First-principles data

LDA predicts that rock salt lead(II) selenide (uniaxial [111] strain of -3.6%) has a calculated energy gap of 0.00 eV. Experimentally, unstrained PbSe (Fm-3m) has a band gap of 0.26 eV (295 K, optical absorption edge).
HSE gives Cs2KTl3I6 in Cm (remark: doubtful: it includes the strain energy of another functional's geometry) an energy of mixing ΔE$_{mix}$ (reference states: KTlI$_2$ and CsTlI$_2$, both in space group R3m) of 3.086 meV atom⁻¹.
r²SCAN predicts that triclinic Be$_2$Al$_2$Si$_2$P$_5$N in #1 (-3.6% uniaxial deformation along [100], cell otherwise fixed) has a lowest zone-center optical phonon frequency (negative if imaginary) of 129.1 cm⁻¹.
r²SCAN gives tetragonal La₂ZrInO in P4/mmm, no. 123 a ρλ product along [001] of 11.90 10⁻¹⁶ Ω m².
GGA-PBEsol gives orthorhombic RbKH$_2$I$_4$ in #23 a V/N of 35.2 Å³ per atom.
HSE predicts that tetragonal LaTi$_2$Si$_2$C in #123 has an electronic density of states near the Fermi level (within about 0.2 eV) of 0.294 states/eV per atom.
PET-OMAD-S (machine-learned potential) predicts that tetragonal In$_4$CN$_2$O in #121 (remark: metallic, and in good metals electrons carry most of the heat; the lattice part leaves out scattering by electrons, so may be too high) has an average lattice thermal conductivity at 300 K of 42.03 W/(m·K), a lattice thermal conductivity perpendicular to the c axis at 300 K of 42.80 W/(m·K), a c-axis lattice thermal conductivity at 300 K of 40.50 W/(m·K) and an average κ$_L$ at 300 K (isotopically pure) of 42.26 W/(m·K).
LDA predicts that cubic PtPdSi in #216 has a V/N of 14.9 Å³ per atom.
GGA-PBEsol predicts that ZrNbSi2As2 in P4mm (on the lattice of TiNbSi2As2) has an electronic density of states near the Fermi level (within about 0.2 eV) of 0.265 states/eV per atom, a polarization-averaged intraband plasma energy of 3.822 eV, an in-plane Drude plasma frequency of 4.365 eV, an ω$_p$ ∥ c of 2.390 eV, a direction-averaged ρλ of 20.02 10⁻¹⁶ Ω m² and a basal-plane ρλ of 15.75 10⁻¹⁶ Ω m².
HSE12 predicts that monoclinic K$_2$Li$_2$SnSe$_4$ in #12 has a m$_e$* of 0.23 m₀.
GGA-PBEsol gives monoclinic Zn$_3$PI$_3$ in #6 a lowest zone-center optical phonon frequency (negative if imaginary) of 35.61 cm⁻¹, a mean clamped-ion dielectric constant of 6.155 and a long-wavelength refractive index n$_∞$ averaged over polarisation directions of 2.481.
GGA-PBEsol gives Cs2YbCl4 in I4/mmm (remark: without LO-TO splitting) a top zone-centre optical mode of 248 cm⁻¹.
r²SCAN gives rhombohedral In$_4$Al$_3$P$_6$As in #160 a calculated smallest direct gap of 1.565 eV.
r²SCAN gives orthorhombic GaAl$_3$P$_2$As$_2$ in #25 (pressurized to 3 GPa) a distance from Al to its farthest first-shell neighbor of 2.415 Å and a relative change in volume ΔV/V$_0$ of -3.315 %.
r²SCAN predicts that monoclinic K$_2$ScSbTe$_2$S$_2$ in #10 has a m$_e$* of 0.40 m₀.
PET-OMat-S (machine-learned potential) predicts that tetragonal ordered Cd$_{0.5}$Zn$_{0.5}$O in #122 has an average lattice thermal conductivity at 300 K of 12.58 W/(m·K), a lattice thermal conductivity perpendicular to the c axis at 300 K of 12.85 W/(m·K), a c-axis lattice thermal conductivity at 300 K of 12.03 W/(m·K) and an average κ$_L$ at 300 K (isotopically pure) of 13.11 W/(m·K).
GGA-PBEsol gives orthorhombic Hf₂NbIrO₈ in Cmm2, no. 35 a V/N of 11.9 Å³ per atom.
HSE06+D3(BJ) gives LiHgBr3 in C2/m (+0.5% biaxial strain in the (001) plane) a calculated smallest direct gap of 3.023 eV, a ΔE vs. the undeformed cell of 0.126 meV atom⁻¹ and an average in-plane stress (tensile positive) of 0.143 GPa.
GGA-PBEsol predicts that ScCo2Cd in C2/m has a magnetization M of 0.18 μB per atom.
HSE predicts that Hf3ZrO8 in P2/m has a calculated energy gap of 5.47 eV.
r²SCAN gives tetragonal ZrPt$_5$As in #123 a heat of formation of -0.76 eV/atom.
DD-r2SCANH predicts that rhombohedral barium orthovanadate in #166 (-1.5% (0001) biaxial strain) has a calculated energy gap of 6.66 eV. When unstrained Ba3V2O8 (R-3m) is measured, the optical gap is 3.57 eV (powder, diffuse reflectance edge).
GGA-PBEsol predicts that tetragonal K$_2$NaLiSe$_2$ in #115 has a heat of formation of -1.13 eV/atom.
r²SCAN predicts that orthorhombic Ta$_3$MoRu$_4$Au$_4$ in #44 has a mean bond length at the Mo site for 14-fold coordination of 2.934 Å.
r2SCAN+rVV10 predicts that trigonal CrGa$_2$S$_4$ in #164 (-0.75% (0001) biaxial strain) has a lowest zone-center optical phonon frequency (negative if imaginary) of -210.8 cm⁻¹.
GGA-PBEsol gives tetragonal HfGeS in #129 a ρλ product along [001] of 104.8 10⁻¹⁶ Ω m².
r²SCAN gives K2LiScI2Br4 in I4/m (+1.5% biaxial strain in the (110) plane) (remark: without LO-TO splitting) a top zone-centre optical mode of 266 cm⁻¹.
HSE predicts that hexagonal ScAuO$_2$ in #194 (+0.5% (0001) biaxial strain) has a calculated smallest direct gap of 3.014 eV.
SCAN gives cubic Li$_2$ZnSi in #216 a m$_e$* of 0.40 m₀.
r2SCAN+D3(BJ)-ATM gives tetragonal Zr$_3$Ti$_2$Zn in #123 a V/N of 19.6 Å³ per atom.
r²SCAN gives tetragonal Ca$_2$MgF$_6$ in #139 a direction-averaged hole mass m$_h$ (harmonic mean) of 2.768 m₀.
GGA-PBEsol gives rhombohedral Ba$_2$AgP in #166 (remark: without LO-TO splitting) a top zone-centre optical mode of 198 cm⁻¹.